Computed values

Task: estimate the PET-OMat-S (machine-learned potential) result for a $\mathrm{In_{Ge}}$ center (site 3 of 3) in trigonal Sn$_{2}$Ge$_{3}$Si$_{3}$ (P3m1) (1 in every 12 substituted).
Answer: substitution energy 0.76 eV

Q: What does HSE06 give for a c-elemental silicon(111) slab (H-capped slab of thickness 12.6 Å)?
A: The theoretical bandgap energy is 1.65 eV.
In experiments on bulk Si (diamond cubic, Fd-3m), the band gap is 1.17 eV (0 K, literature experimental gap versus temperature).

Q: What does PBEsol give for YSc (P-6m2)?
A: The formation energy per atom is 0.05 eV atom⁻¹.

Q: What does PBEsol give for rhombohedral HfTiCo2Sb2 (R3m)?
A: The theoretical bandgap energy is 1.11 eV.

Q: What does PBEsol give for trigonal PtSeTe (P3m1)?
A: The theoretical bandgap energy is 0.00 eV.

Q: What does rVV10 give for hexagonal boron nitride (P$\bar{6}$m2)?
A: The V/N is 9.1 Å³ per atom.
Experiment gives BN (F-43m) a volume of 5.91 Å³/atom (diffraction).

Task: estimate the PBEsol result for the (110) surface of Ga2Al2PN3 (Fmm2) (11.9 Å film).
Answer: ionisation energy 4.54 eV

Task: estimate the PBE result for triclinic Ba$_{3}$SrIn$_{4}$O$_{10}$ (P1).
Answer: average distance d$_{avg}$ from Sr to the 7 nearest atoms 2.675 Å